Simulation summary

formula; space group; case; functional; remark; result; measured
CaNi2P2; I4/mmm; keeping the LaNi2P2 lattice; PBE; -; near-Fermi-level density of states (DOS, window half-width ≈ 0.2 eV) 0.474 states/eV per atom; -
TiSi; Cmmm; +1.6% (010) biaxial strain; r2SCAN; -; mean atomic volume 15 Å³ per atom; -
AlMoC2; R-3m; at 9 GPa; PET-MAD-S 1.6 (machine-learned potential); -; mean atomic volume 9 Å³ per atom; -
AgCu2In; P3m1; -; vdW-DF-cx; -; calculated band-gap energy 0.0 eV; -
rock-salt CsCl; Fm-3m; on the lattice of CsBr; PBEsol; -; direction-averaged optical dielectric constant 2.328; unstrained CsCl (Pm-3m): electronic permittivity = 2.63 (290 K)
WCrO6; -; two-dimensional crystal; PBE; doubtful; VBM depth below vacuum 7.7 eV; -
NiAl; R-3m; +0.8% uniaxial strain along [1-100]; MACE-MPA-0 (machine-learned potential); -; mean atomic volume 12 Å³ per atom; unstrained NiAl (Pm-3m): volume = 11.96 Å³/atom (diffraction)
Sr2Pd2Zn; C2/c; -; PBEsol; -; formation energy per atom -0.6 eV/atom; -